Rb2HfF6 (P-3m1): theory against experiment

### Volume
| source | value | notes |
|---|---|---|
| r2SCAN+rVV10 | 16.52 Å³/atom | calculated |
| PET-OMat-S (machine-learned potential) | 18.39 Å³/atom | calculated |
| HSE06 hybrid DFT | 18.11 Å³/atom | calculated |
| PBE0 | 18.1 Å³/atom | calculated |
| DFT (PBEsol) | 17.17 Å³/atom | calculated |
| r2SCAN meta-GGA | 17.12 Å³/atom | calculated |
| r2SCAN-L | 16.79 Å³/atom | calculated |
| DFT (PBE) | 18.37 Å³/atom | calculated |
| PET-MAD-S 1.6 (machine-learned potential) | 17 Å³/atom | calculated |
| vdW-DF-C09 | 16.23 Å³/atom | calculated |
| RPBE | 20.1 Å³/atom | calculated |
| experiment | 17.43 Å³/atom | diffraction |

### Lattice constant a
| source | value | notes |
|---|---|---|
| DFT (PBE) | 6.22 Å | calculated |
| r2SCAN meta-GGA | 6.084 Å | calculated |
| DFT (PBEsol) | 6.079 Å | calculated |
| experiment | 6.134 Å | diffraction |

### Lattice constant c
| source | value | notes |
|---|---|---|
| DFT (PBE) | 4.935 Å | calculated |
| DFT (PBEsol) | 4.781 Å | calculated |
| r2SCAN meta-GGA | 4.756 Å | calculated |
| experiment | 4.815 Å | diffraction |
| experiment | 4.82 Å | hexagonal, powder, X-ray diffraction card |